According to rev-vdW-DF2, Zr2PS2 (space group P-3m1) has a density of 4.38 g/cm³ and a states at Fermi level of 0.36 per eV per atom.
According to r²SCAN+rVV10, Na$_{2}$SrSbH (space group I4/mcm, tetragonal) has a mean mass of the heavier carrier of 0.43 mₑ and a contrast between the electrons' and the holes' directions of 10.3.
According to RPBE against the same mixture, CuBe2 (space group Fd-3m) (compare: mixture) has an energy in RPBE above the mixture of its competing phases of -33 meV per atom.
At the r²SCAN+rVV10 level, RbNa$_{2}$Au$_{3}$P$_{2}$ (space group R$\bar{3}$m, rhombohedral) shows a magnetic moment of 0.00 μB/atom.
At the a calculation of masses (PBEsol's bands fitted to HSE06's, with spin-orbit coupling) level, vacancy-ordered double perovskite Cs$_{2}$HfI$_{6}$ (carriers: both) shows a complexity factor of the holes in HSE06 of 2.2, an assured complexity factor of the holes in HSE06 of 2.2 and a least vertical distance from the holes' band to the next, near its edge, in HSE06 of 0.00 eV.
According to r2SCAN, Mg$_{2}$Pd$_{4}$GeSi (space group P4/mmm, tetragonal) has a share of sunlight that a flat surface absorbs of 32 %, a plasmonic quality −ε1/ε2 at 800 nm of 4.37, a reflectance at 800 nm of 90 %, a transmittance of daylight through a film 10 nm thick of 69 % and a contrast of the reflectance between polarisations at 800 nm of 2 points.
At the r²SCAN's bands with HSE06's correction to the gap (with spin-orbit coupling) level, MgS$_{2}$ (space group Pa$\bar{3}$, cubic) (temperature: 300, carriers: holes, doping: 19) shows a calculated band gap with spin-orbit coupling of 3.53 eV.
At the r²SCAN+rVV10 level, BaHI (space group P4/nmm, tetragonal) shows a bulk modulus of 30 GPa.
At the r²SCAN+D4 level, (HF)4(ClF) (space group I4) shows a density of 1.58 g/cm³ and an energy above competing phases of 82 meV/atom.
According to r2SCAN, Li$_{2}$SnSb$_{2}$ (space group I$\bar{4}$2d, tetragonal) has a density of 4.31 g/cm³, an energy above competing phases of 55 meV/atom and a cohesive energy of 2.65 eV/atom.
At the r2SCAN level, CsLuO2 (space group P63mc) shows a density of 7.95 g/cm³ and a cohesive energy of 5.50 eV/atom. Measurements on CsLuO2 (phase not stated) find a density of 7.8 g/cm³.
At the r²SCAN+rVV10 level, Te$_{2}$SO$_{7}$ (space group Pmn2$_{1}$, orthorhombic) shows a volume of 14.2 Å³/atom. Experimentally, it has a volume of 14.33 Å³/atom (diffraction).